Within PBE, rhombohedral Al₂CS (#160) (uniaxial strain ε = +1% along [11̄00]) is found to have a volume of 15.8 Å³ per atom.
Within PET-OMat-S (machine-learned potential), tetragonal WCrO₆ (#85) is found to have a volume of 14.2 Å³ per atom.
Within HSE06, a 2D slab of H₂FeO₂ (strained -0.5% along both in-plane axes) is found to have an electron affinity of 1.06 eV.
Within PET-MAD-S 1.6 (machine-learned potential), W2Mo (P-3m1) (+3% biaxial strain in the (0001) plane, other dimensions held) (remark: without LO-TO splitting) is found to have a highest zone-center phonon frequency of 175 cm⁻¹.
Heusler MnRh₂Ge (#225) was studied in r2SCAN, where its density of states within about 0.2 eV of the Fermi level equals 0.298 states/eV per atom, its mean Fermi velocity equals 5.640 10⁵ m/s, its spin polarisation near the Fermi level equals 70.93 % and its largest spin moment on one atom equals 3.871 μB.
Within PET-OMAD-S (machine-learned potential), tetragonal Ga₂AlAs₃ (#119) is found to have a shear modulus (Hill average) of 36.73 GPa, a Young's modulus (Hill average) of 92.65 GPa, a Poisson's ratio (Hill average) of 0.261, a Vickers hardness (empirical estimate) of 5.546 GPa, a longitudinal speed of sound in a polycrystal of 4.892 km/s and a transverse speed of sound in a polycrystal of 2.781 km/s.
Within PBEsol, monoclinic BaCaMg₄P₄ (#10) (+2% equibiaxial strain in (100)) is found to have a hole mass (harmonic mean over directions) of 0.324 m_e, an energy relative to the unstrained cell of 6.829 meV/atom and a mean in-plane stress, positive in tension of 2.345 GPa.
LiTaS3 (R3c) was studied in PBE (remark: doubtful), where its static dielectric constant equals 122.5.
Within PET-OMat-S (machine-learned potential), AlGaO3 (R-3) (+1.5% biaxial strain in the (0001) plane) is found to have an energy relative to the unstrained cell of 6.289 meV/atom and a mean in-plane stress, positive in tension of 6.963 GPa.
Within LAK, monoclinic Sc₃InGa₂N₆ (#15) (remark: doubtful: it includes the strain energy of another functional's geometry) is found to have an energy relative to the C2 order of -5.539 meV/atom.
tetragonal SrCaTi₂O₆ (#107) was studied in PBEsol, where its mean electron effective mass equals 0.60 electron masses.
A 2D slab of PbS (with the lattice vectors of SnS) was studied in PBEsol, where its computed band gap equals 1.36 eV.
rock-salt TiN was studied in PBE (remark: without LO-TO splitting), where its highest zone-center phonon frequency equals 507 cm⁻¹.
Measurements on unstrained CdSnO3 (perovskite) find a band gap of 3.0 eV. rhombohedral CdSnO₃ (#155) (+1.6% equibiaxial strain in (112̄0)) was studied in PBE, where its computed band gap equals 0.49 eV.
orthorhombic In₂GaP₃ (#44) (applied [010]–[100] shear of +1.12%) was studied in PET-MAD-S 1.6 (machine-learned potential), where its energy relative to the unstrained cell equals 0.243 meV/atom and its shear stress equals 0.274 GPa.
tetragonal Ir₄NiSi₁₀ (#87) was studied in PBE, where its formation energy equals -0.49 eV per atom.
tetragonal PdNi₉Al₂ (#123) was studied in PBE, where its formation energy equals -0.27 eV per atom.
Experiment gives V3Pt (Pm-3n) a volume of 13.89 Å³/atom (diffraction). Within PBE, A15 V₃Pt (#223) is found to have a volume of 13.9 Å³ per atom.
rhombohedral La₂HfCo₁₆ (#160) was studied in PBE, where its lattice constant a equals 8.500 Å and its lattice constant c equals 12.31 Å.
Within MACE-MPA-0 (machine-learned potential), Ga4PAs2Sb (Pmm2) is found to have a formation energy of -0.30 eV per atom.
orthorhombic SnGe₂SiO₈ (#44) was studied in PBEsol, where its lattice constant a equals 6.269 Å, its lattice constant b equals 6.371 Å, its lattice constant c equals 5.855 Å, its density equals 5.967 g/cm³, its mean distance to the nearest neighbour equals 1.854 Å and its shortest distance from Si to its first shell of neighbours equals 1.794 Å.
Within PBEsol, rhombohedral PbSi₆C₇ (#160) (-0.5% equibiaxial strain in (0001)) is found to have a density of states within about 0.4 eV of the Fermi level of 0.039 states/eV per atom, an energy relative to the unstrained cell of 0.930 meV/atom and a mean in-plane stress, positive in tension of -2.551 GPa.
As measured, Cr3Si (Pm-3n) has a formation enthalpy of -33.7 kcal/mol (cubic). A15 Cr₃Si was studied in PBEsol, where its formation energy equals -0.40 eV per atom.
monoclinic GaAlB₂N₄ (#8) (+1.2% equibiaxial strain in (001)) was studied in HSE06@PBE, where its computed smallest direct gap equals 5.408 eV.